At the GGA-PBE level, Ni$_2$LiSi$_3$ (I4$_1$/amd, #141) shows a largest spin moment on one atom of 0.000 μB.

According to GGA-PBE, Y₂HfTiO₇ (#12) (C2/m order with 100% unlike pairs) has a formation energy of -3.5 eV/atom.

At the PET-OMat-S+D3(BJ) (machine-learned potential) level, TiCa$_2$GeN$_4$ (I-4, #82) shows a volume of 14 Å³/atom.

At the HSE level, double perovskite Ba2FeMoO6 (Fm-3m) (at 4 GPa) shows a calculated band gap of 0.0 eV.

At the PBE+D3(BJ) level, ZnSnF$_6$ (zinc hexafluorostannate) (Pm, #6) (remark: without LO-TO splitting) shows a highest zone-center phonon frequency of 581 cm-1.

According to HSE03, a nanosheet of BiSbTe$_3$ has an ionization energy of 5.5 eV.

At the GGA-PBEsol level, AuCu3-type ScIn3 (Pm-3m) shows a volume of 22 Å³/atom. Experiment gives ScIn3 (Pm-3m) a volume of 22.18 Å³/atom (diffraction).

At the GGA-PBE level, NiPtPdMn (Pmmm, #47) shows a largest spin moment on one atom of 3.642 μB, a Drude plasma energy (mean over directions) of 5.511 eV and a resistivity times mean free path, ρλ (mean over directions) of 8.676 10⁻¹⁶ Ω m².

According to GGA-PBEsol, anatase titanium(IV) oxide (I4$_1$/amd, #141) (+4.5% [110]/[001] shear strain) has a calculated band gap of 2.1 eV. As measured, unstrained TiO2 (anatase, I41/amd) has a band gap of 3.2 eV (bulk value).

At the GGA-PBE level, Ca2NH (P-3m1) (-2% uniaxial strain along [0001]) shows a mean electronic relative permittivity of 5.556.

At the SevenNet-0 (machine-learned potential) level, TiSn3S8 (R-3m) shows a formation energy of -0.6 eV/atom.

At the LAK level, ScAu2 (I4/mmm) (remark: doubtful: it includes the strain energy of another functional's geometry) shows a formation energy of -0.7 eV/atom. When it is measured, the formation enthalpy is -250.2 kJ/mol, or -0.8644 eV/atom (high-temperature direct synthesis calorimetry).

According to PET-OMAD-S (machine-learned potential), TeMoO$_6$ (P4mm, #99) (cell parameters taken from WMoO$_6$) (remark: without LO-TO splitting) has a highest zone-center phonon frequency of 1006 cm-1.

At the DFT-LDA level, SbTaAs$_2$F$_2$ (P-6m2, #187) shows a calculated band gap of 0.0 eV.

According to DFT-LDA, CuTi (P4/nmm, #129) (-4.5% equibiaxial strain in (001)) has a strain normal to the (001) plane of 6.878 %.

At the r²SCAN level, ordered PtNiGe$_{0.5}$Si$_{1.5}$ (P4mm, #99) (+1% equibiaxial strain in (001)) shows a density of states within about 0.2 eV of the Fermi level of 0.257 states/eV per atom.

According to r²SCAN, WZrSi2O8 (Pm) (on the lattice of WGeSi2O8) has a density of states within about 0.4 eV of the Fermi level of 0.177 states/eV per atom.

At the GGA-PBEsol level, NaZnF$_3$ (sodium trifluorozincate) (Pnma, #62) ((001)-plane biaxial strain: +3%, cell clamped out of plane) shows a mean electron effective mass of 0.48 m_e.

At the DFT-LDA level, Na₄AsBr (#139) (-2% biaxial strain in the (001) plane) shows a volume of 26 Å³/atom.

According to PET-OMat-S (machine-learned potential), NbSi$_4$C$_5$ (I-4m2, #119) has a formation energy of -0.1 eV/atom.

At the GGA-PBEsol level, Ga$_2$Rh$_3$La (P6/mmm, #191) (+1% equibiaxial strain in (0001)) shows a strain normal to the (0001) plane of -0.938 %.

According to GGA-PBEsol, ZnMg$_2$O$_3$ (P-3m1, #164) ((0001)-plane biaxial strain: +2%, cell clamped out of plane) has a mean distance to the nearest neighbour of 2.048 Å, a shortest distance from O to its first shell of neighbours of 2.048 Å and a longest distance from O to its first shell of neighbours of 2.164 Å.

At the GGA-PBE level, a nanosheet of SnSb$_2$Te$_4$ (strained -1.2% along both in-plane axes) shows an electron affinity of 4.1 eV.

According to GGA-PBEsol, PtRhW$_6$ (P4/mmm, #123) has a density of states within about 0.2 eV of the Fermi level of 0.868 states/eV per atom.